First-principles data

GGA-PBE run on TaU2C3 (P-3m1) finished: crystallographic density D_x = 14.25 g/cm³, energy above the convex hull of competing phases = 13 meV atom⁻¹, cohesive energy = 7.74 eV atom⁻¹, density of states at the Fermi level = 0.99 per eV per atom
an optimally tuned hybrid (PBE-based, with a spin-orbit correction) run on RbYMg2Se4 (R-3m) finished: computed E_g^dir − E_g (optimally tuned hybrid) = 0.19 eV
r²SCAN run on LaBiMn2O6 (R32) finished: maximum on-site magnetic moment = 3.39 μB, spontaneous magnetization = 0.78 T, absolute value of the spin polarization at E_F = 100 %, FM stabilisation energy against the most favourable competing order = 14 meV per magnetic atom
r²SCAN run on tetragonal copper nitroprusside (CuFeON6C5) finished: atomic volume = 20 Å³/atom
r²SCAN run on Pa2Ru2Sn (P4/mbm) finished: magnetic moment per atom = 0.0 μ_B/atom
r²SCAN run on L12 InLa3 finished: maximum on-site magnetic moment = 0.21 μB, spontaneous magnetization = 0.08 T, absolute value of the spin polarization at E_F = 16 %, FM stabilisation energy against the most favourable competing order = 2 meV per magnetic atom
r²SCAN run on V2CuNaO6 (R3) finished: atomic volume = 10 Å³/atom
HSE run on CoCs2F6 (Fm-3m) finished: computed E_g = 3.8 eV
r²SCAN run on PdBa2O4 (I4/mmm) (remark: the magnetic order is undecided) finished: magnetic moment per atom = 0.0 μ_B/atom
GGA-PBE run on In2PtY (Cmcm), compare: elements finished: equilibrium volume V_0 (GGA-PBE) = 22.46 Å³/atom, GGA-PBE formation energy E_form = -0.752 eV atom⁻¹
r2SCAN+U run on FeCuRbF7 (Cm) finished: atomic volume = 14 Å³/atom
GGA-PBEsol run on HgThF6 (P21/m) finished: crystallographic density D_x = 8.47 g/cm³
r²SCAN run on BiCa2I (R-3m) finished: atomic volume = 36 Å³/atom
vdW-DF-cx run on orthorhombic TlBr finished: crystallographic density D_x = 7.27 g/cm³, energy above the convex hull of competing phases = 10 meV atom⁻¹ [measured: TlBr (B2, Pm-3m): density = 7.557 g/cm³]
r2SCAN+rVV10 run on GaAl3Te6 (P1) finished: ΔE_f = -0.5 eV atom⁻¹
r²SCAN run on Rb2LiPO4 (Cmc21) finished: ΔE_f = -2.5 eV atom⁻¹
r2SCAN+U run on h-FeYO3 (P63cm) finished: atomic volume = 13 Å³/atom [measured: FeYO3 (Pnma): volume = 11.19 Å³/atom (diffraction)]
r²SCAN run on Zn4NaAs3 (P-3m1) finished: magnetic moment per atom = 0.0 μ_B/atom
r²SCAN run on monoclinic WO2 finished: crystallographic density D_x = 10.77 g/cm³, energy above the convex hull of competing phases = 7 meV atom⁻¹, cohesive energy = 6.64 eV atom⁻¹, density of states at the Fermi level = 0.13 per eV per atom [measured: density = 10.82 g/cm³ (MoO2 type, monoclinic, X-ray), cohesive energy = 6.71 eV per atom (heats of formation)]
r2SCAN+U run on NiSr2TeO6 (I4/m) finished: crystallographic density D_x = 6.12 g/cm³, energy above the convex hull of competing phases = -42 meV atom⁻¹ [measured: NiSr2TeO6 (monoclinic distorted perovskite, C2/m): density = 6.15 g/cm³ (X-ray density, X-ray diffraction)]
GGA-PBE run on Pd2GdSi2 (I4/mmm) finished: ΔE_f = -0.9 eV atom⁻¹
r2SCAN+U run on NaCuNiF6 (P312) finished: computed E_g = 1.4 eV
r²SCAN run on MAB phase Mo2AlB2 (Cmmm) finished: crystallographic density D_x = 7.23 g/cm³, energy above the convex hull of competing phases = 21 meV atom⁻¹, cohesive energy = 5.93 eV atom⁻¹, density of states at the Fermi level = 0.37 per eV per atom
GGA-PBE run on Mn3LaSi2 (Imma) finished: magnetic moment per atom = 1.0 μ_B/atom